First-principles data

When a (001) thin film of Au3Ag6In2 (≈10-Å-thick layer with the outermost Ag substituted by Cu, indices in the ordered crystal's lattice basis) is calculated with PBEsol, the workfunction is 4.66 eV.

We ran mBEEF on the (010) face of NbCo (space group No. 62) (5.9 Å slab) and found that its workfunction is 4.49 eV.

When AuSnBi (space group No. 156) is calculated with PET-OMat-S (machine-learned potential), the Voigt–Reuss–Hill shear modulus is 7.28 GPa, the E_VRH is 20.66 GPa, the elastic stiffness coefficient c11 is 55.75 GPa, the elastic stiffness coefficient c12 is 33.28 GPa, the elastic stiffness coefficient c13 is 39.21 GPa and the elastic stiffness coefficient c33 is 47.03 GPa.

When the (110) face of BaSr4Ca8 (space group No. 12) (15.5 Å slab) is calculated with HSE06 (remark: doubtful: it includes the strain energy of another functional's geometry), the specific surface energy is 0.48 J m⁻².

We ran LDA on the (100) surface of SrS3 (space group P-421m) (16.6 Å film) and found that its CBM depth below vacuum is 4.09 eV.

We ran HSE06 on the (100) face of Pd7InGe2 (space group No. 139) (4.0 Å slab) (remark: doubtful: it includes the strain energy of another functional's geometry) and found that its specific surface energy is 1.31 J m⁻².

We ran DD-r²SCANH on an Ir substitutional on Ga in alpha-Ga2O3 (space group No. 167) (1-in-16 replacement) (remark: doubtful) and found that its theoretical maximum gap around the Fermi energy is 3.974 eV. As measured, undoped Ga2O3 (α, corundum, R-3c) has a band gap of 5.1 eV.

We ran LDA on the (001) face of Ir2In5 (space group No. 15) (3.8 Å slab) and found that its mean density of states in a window of roughly ±0.2 eV centred on EF is 0.637 states/eV per atom.

When the (110) face of Sc4GeTe4 (space group No. 12) (3.8 Å slab) is calculated with LDA, the CBM depth below vacuum is 4.55 eV.

We ran PET-OMat-S (machine-learned potential) on Au substituting for Ta in M-type LuTaO4 (space group C2/c) (1 in 4) and found that its substitutional energy is 11.79 eV.

We ran PBEsol on an Au substitutional on Pd (next to 1 In, 6 Pd and 7 Ti) in Ti2Pd3In (space group No. 164) (1-in-18 replacement) and found that its substitutional energy is 0.31 eV.

We ran LDA on the (11-20) face of Pb4SnS4Te (space group No. 160) (8.5 Å slab) (remark: doubtful: the cells may differ in a second way, such as a distortion that only some of them made, so their differences needn't come from the stated change) and found that its CBM depth below vacuum is 3.51 eV.

When Ta substituting for Y in Y2PTe (space group P63/mmc) (1 in 16) is calculated with AM05 (remark: doubtful: it includes the strain energy of another functional's geometry), the substitutional energy is 2.97 eV.

We ran HSE06 on a S substitutional on Bi in anti-K2NiF4-type Ca4Bi2O (1-in-10 replacement) and found that its theoretical maximum gap around the Fermi energy is 1.586 eV and its theoretical energy of the lowest unoccupied state relative to the highest occupied state is 0.000 eV.

We ran PBEsol on Mg3BN3 (space group No. 123) and found that its atomic volume is 10.7 Å³/atom. When Mg3BN3 (P63/mmc) is measured, the volume is 12.46 Å³/atom (diffraction).

When the (001) face of CuGaOS (space group No. 14) (5.9 Å slab) is calculated with r²SCAN+SOC, the VBM depth below vacuum is 5.88 eV.